Calculated properties

Formula  Symmetry  Case  Functional  Remark  Result  measured
Sn3C5Si4  P3m1, no. 156  -  GGA-PBEsol  -  mean atomic volume 14.7 Å^3/atom  -
GeBiSbS4  R3m, no. 160  -  DFT-LDA  -  theoretical bandgap energy 0.31 eV  -
Al3AsSb2  P3m1  -  r²SCAN  doubtful: it includes the strain energy of another functional's geometry  formation energy per atom -0.34 eV per atom  -
Al4N3F3  C2  +2% biaxial strain in the (001) plane  r²SCAN  -  mean atomic volume 9.9 Å^3/atom  -
cuprite Cu2O  -  shear strain of +3% between the [001] and [110] directions  HSE  -  theoretical lowest direct band-gap energy E_dir 1.927 eV  unstrained Cu2O (Pn-3m): band gap 2.1 eV (298 K)
GeCSi2O8  C2, no. 5  -  r²SCAN  -  ρ 3.178 g/cm³; mean nearest-neighbour distance 1.533 angstrom; lattice constant a 6.555 angstrom; length of lattice vector b 6.506 angstrom; unit cell dimension c 6.587 angstrom; β (conventional cell) 90.50 deg  -
barium silver antimonide Ba2AgSb  Fm-3m, no. 225  (110) in-plane biaxial strain of +1%  r²SCAN  -  theoretical bandgap energy 0.39 eV  -
niobium titanium oxide NbTi3O8  C2/m, no. 12  uniaxially strained by -1.2% along [100]  GGA-PBE  -  lattice constant a 9.300 angstrom; length of lattice vector b 5.992 angstrom; unit cell dimension c 4.741 angstrom; ρ 4.583 g/cm³; mean nearest-neighbour distance 1.983 angstrom; shortest Nb nearest-neighbour distance 2.001 angstrom  -
Ge7Si  Cm, no. 8  -  PBE+D3  -  mean atomic volume 23.3 Å^3/atom  -
MgZn3Se4  Pm  -  mBJ  -  theoretical bandgap energy 3.02 eV  -
HfSnGe4Si2O16  C2/m  +4.5% shear strain between [001] and [010]  mBJ  -  theoretical bandgap energy 3.90 eV  -
dhcp Al  -  -  GGA-PBE  doubtful  DOS at the Fermi level 0.391 states/eV per atom; mean Fermi velocity ⟨vF⟩ 11.81 10⁵ m/s  -
LiMn4Ni3O12  R-3  -  PBE+U  -  net magnetization 0.85 μB per atom  -
Tl2SiF6  Fm-3m, no. 225  (111) in-plane biaxial strain of -2%  GGA-PBEsol  -  wavenumber of the lowest-lying optical phonon at the Brillouin zone centre (negative if imaginary) 43.46 1/cm; mean clamped-ion dielectric constant 2.682; direction-averaged n(0) 1.638; Δn (ne − no) -0.004  unstrained Tl2SiF6 (Fm-3m): refractive index 1.546 (powder, at 589 nm, grain immersion in white light)
gamma-Li3AsO4  Pnma  -  DFT-LDA  doubtful  direction-averaged hole mass mh (harmonic mean) 4.243 m_0  -
CrSb  Cmcm  -  PET-OMat-S (machine-learned potential)  -  formation energy per atom 0.11 eV per atom  CrSb (P63/mmc): formation enthalpy -5.999 kJ/mol (powder, 298 K, high-temperature direct synthesis calorimetry)